First-principles data

formula & symmetry & theory & V/N [Å^3/atom] & experiment \\
\hline
SrSnSe₂ & No. 26 & r2SCAN+rVV10 & 27.8 & - \\
K₄UNp₃S₈ & No. 166 & r2SCAN+rVV10 & 27.0 & - \\
Nb₂Ni₃S₈ & No. 55 & r²SCAN & 18.9 & - \\
CaCu₂Al₉ & No. 141 & r²SCAN & 16.7 & - \\
Zr3CuZn3 & Imm2 & r²SCAN & 17.7 & - \\
Zr₂TiIr₂In₃ & No. 38 & r²SCAN & 19.4 & - \\
Ti₂VRh₉ & No. 123 & r²SCAN & 13.8 & - \\
NaFeCmWO₆ & No. 4 & r2SCAN+U & 12.0 & - \\
LiTa₂Te₄ & No. 12 & r2SCAN+rVV10 & 24.6 & - \\
C₁₇H₁₃Cl₂NO₄ & No. 2 & r2SCAN+rVV10 & 10.3 & - \\
ErNi₄As₂ & No. 136 & r²SCAN & 13.7 & volume 13.98 Å³/atom (diffraction) \\
V₁₂Ga₃Al & No. 47 & r²SCAN & 13.9 & - \\
RaRe2O6 & Cmmm & r²SCAN & 14.1 & - \\
Y₃Ni₁₁Ge₄ & No. 194 & r²SCAN & 14.0 & - \\
AgAu3Zn4 & R-3m & r²SCAN & 15.6 & - \\
AlPuF₆ & No. 225 & r2SCAN+U & 17.2 & - \\
AuSb₂Xe₂F₁₂ & No. 2 & r2SCAN+rVV10 & 17.6 & - \\
CaAg₂Sb₂ & No. 63 & r²SCAN & 24.3 & - \\
LiCe₂HO₃ & No. 71 & r²SCAN & 11.9 & - \\
VRh6Al & P4/mmm & r²SCAN & 13.5 & - \\
SrPdZn11 & C2/m & r²SCAN & 16.0 & - \\
Li₂Tl & No. 63 & r²SCAN & 18.9 & - \\
Cs₂TeBr & No. 63 & r2SCAN+rVV10 & 50.7 & - \\
Y2RhSi2 & P4/mbm & r²SCAN & 19.1 & - \\
TlCoScCl₆ & No. 5 & r2SCAN+U+rVV10 & 27.4 & - \\
Eu₂LuNbO₆ & No. 14 & r²SCAN & 13.6 & - \\
Y4NiRh2 & R-3m & r²SCAN & 22.3 & - \\
AgAu₄Ge & No. 38 & r²SCAN & 17.6 & - \\
Hf2NbMn8Al & P3m1 & r²SCAN & 14.9 & - \\
SnBi₂Po₄ & No. 166 & r2SCAN+rVV10 & 35.8 & - \\
Rb₆PbBr₈ & No. 148 & r2SCAN+rVV10 & 38.2 & - \\
Cs2BaOs3O12 & R-3m & r²SCAN & 15.7 & - \\